Calculated properties

Formula  Symmetry  System  Functional  Calculated bandgap energy [eV]  measured
C20H10N2  P-1  at 4.5 GPa  DD-RSH-CAM  1.6  -
Ca2N2S  C2/c  -  GGA-PBEsol  0.0  -
InKCs2F4  Cm  -  M08-SO  6.0  -
PSeF3  Pmn2_1  at 8 GPa  HSE06+D3  4.8  -
Co4FeCr3  P2_1/m  -  GGA-PBEsol  0.0  -
Ca2CoPdZn  Imm2  -  vdW-DF2  0.0  -
CoPdNi5  Imm2  -  r²SCAN  0.0  -
Ga2Hf3  P4/mbm  -  HSE03  0.0  -
Ge2Sn4Se5Te  P3m1  +1.5% shear strain between [1-100] and [11-20]  HSE  0.4  -
TaFeRh6  P4/mmm  -  PBEsol+DMFT  0.0  -
Al8Ga2P4Sb5As  C2  (001) biaxial strain, ε = +2%  GGA-PBEsol  0.5  -
ZnCd2MgO4  Pmm2  -  HSE06+D3(BJ)  1.4  -
L21 InPd2Mn  -  (001) biaxial strain, ε = +3%  HSE  0.0  -
GaAlN2  P3m1  P3m1-ordered, unlike-pair fraction 12%  r2SCAN+D3(BJ)  2.9  -
BiLa4Te3  Cmmm  -  HSE12s  0.0  -
LiGeBiSe3  Cm  -  GGA-PBEsol  0.4  -
Ag3Mo4O12  Im-3  -  HSE  0.0  -
SnSSe  C2/m  -  HSE06+D3(BJ)  1.6  SnSSe (alloy, P-3m1): band gap = 1.59 eV (nanostructure, diffuse reflectance)
PtZnF6  R-3  same cell size and shape as NiPtF6  GGA-PBEsol  2.2  -
Al2Ag2NiRhTi2  P4mm  -  rev-vdW-DF2  0.0  -
In2ZnTi  P4/mmm  -  GGA-PBEsol  0.0  -
C3H3BrN2S3  P2_1/m  -  HSEsol  2.2  -
Mg4SSe3  Pmm2  -  GGA-PBEsol  2.5  -
FeMnGe  Pmmn  (001) biaxial strain, ε = +2.4%  HSE  0.0  -